Simulation summary

Compound  Symmetry  System  Theory  Result  experiment
(10-12) K₂BaMg(PO₄)₂ surface  No. 164  -  r²SCAN  γ_surf 0.82 J/m²  -
CaFe2O4-type monocalcium gallate  -  -  r2SCAN+rVV10  shear elastic modulus 106 GPa; elastic modulus (E) 269 GPa  -
Y5Sn3  P63/mcm  no spin  r2SCAN+rVV10  atomic volume 28.4 Å^3/atom  Y5Sn3 (P63/mcm): volume 28.03 Å³/atom (diffraction)
Fe₃AlSi₂  No. 123  -  PBEsol  theoretical band gap 0.00 eV  -
Sr7SnTa32O88  P312  -  r²SCAN  calculated density 7.85 g/cc; formation energy ΔE_cp relative to the most competing phases 2 meV/atom; cohesive energy 7.24 eV atom⁻¹  -
(2 0 1) YNi₄Pt surface  No. 65  -  r²SCAN  electron work function 4.24 eV  -
Sn₄OF₆  No. 19  -  HSE06  theoretical minimum vertical gap between the valence and conduction bands 4.55 eV; theoretical E_g^SOC 4.14 eV; calculated density 4.30 g/cc; formation energy ΔE_cp relative to the most competing phases -8 meV/atom  -
Ti4N5  I4/m  (130) surface  PBEsol  electron work function 3.91 eV  -
chalcopyrite copper aluminium ditelluride  -  -  HSEsol  theoretical minimum vertical gap between the valence and conduction bands 2.23 eV; theoretical E_g^SOC 2.02 eV; calculated density 5.36 g/cc; formation energy ΔE_cp relative to the most competing phases -70 meV/atom  band gap 2.06 eV (approximate), band gap 2.06 eV, density 5.5 g/cm³ (chalcopyrite)
TcFe₄  No. 69  -  r²SCAN  incompressibility 195 GPa  -
Co₁₀GaB₃  No. 225  dilute-limit P incorporation  r²SCAN  enthalpy of dissolution per P atom -0.93 eV; solution energy of P at the solubility limit 0.44 eV; P-induced volume change per dopant atom -3.9 Å^3  -
Mg₁₈Hg₁₇GaS₃₆  No. 5  -  r2SCANh  magnetization M 0.00 μ_B/atom  -
(0 0 1) Mn₃Ga₂Al₂ surface  No. 123  -  r²SCAN  adsorption energy of intact H₂O (r²SCAN) -0.36 eV  -
(11-20) Ti₃Se₄ surface  No. 176  -  r²SCAN  hydrogen adsorption energy calculated with the r²SCAN functional -0.51 eV; nitrogen adsorption energy calculated with the r²SCAN functional -1.32 eV; r²SCAN adsorption energy difference ΔE_H* − ΔE_N* 0.816 eV  -
PbGe₃S₄  No. 6  -  HSE06  theoretical band gap 1.34 eV  -
ZrTi₂N₂  No. 166  -  r²SCAN  atomic volume 12.3 Å^3/atom  -